HSE06 gives GaAlAsP (space group R3m) a calculated band gap of 2.10 eV. r²SCAN+U predicts that Mn3Fe4(PO4)6 (space group P-1) has a calculated band gap of 1.78 eV. HSE06 predicts that Ag2GeS3 (space group Cmc2_1) has a calculated band gap of 1.70 eV. Experimentally, Ag2GeS3 (Cmc21) has a band gap of 1.98 eV (optical absorption edge). PBEsol predicts that Sc3PtCu2 (space group P-3m1) has a calculated band gap of 0.00 eV. HSE06 predicts that Sr6ScGa(BO3)6 (space group R-3) has a calculated band gap of 6.67 eV. DD-r²SCANH with spin-orbit coupling predicts that RbInMo2O8 (space group P-3m1) has a calculated band gap of 7.67 eV. GW (G0W0 from r²SCAN) predicts that orthorhombic Ca2Ge (start: r²SCAN) has a calculated band gap of 0.92 eV. HSE06 gives benitoite-type BaZrSi3O9 a calculated band gap of 6.52 eV. DD-r²SCANH with spin-orbit coupling gives orthorhombic Ba2SiO4 (space group Pnma) a calculated band gap of 7.98 eV. r²SCAN+rVV10 predicts that SrAu2GeSe4 (space group I222) has a calculated band gap of 0.71 eV. HSE06 predicts that TlCuTiS3 (space group Cmcm) has a calculated band gap of 0.53 eV. HSE06 gives BiSb3O9 (space group P2_1/m) a calculated band gap of 3.76 eV. HSE06+D3 predicts that CdInSbTe (space group R3m) has a calculated band gap of 1.00 eV. rev-vdW-DF2 gives YAlC (space group Cmcm) a calculated band gap of 0.00 eV. HSE06 predicts that bixbyite In2O3 has a calculated band gap of 2.60 eV. Measurements on it find a band gap of 2.6 eV (cubic, indirect, forbidden). r²SCAN+D4 predicts that Ge2S3 (space group C2) has a calculated band gap of 2.12 eV.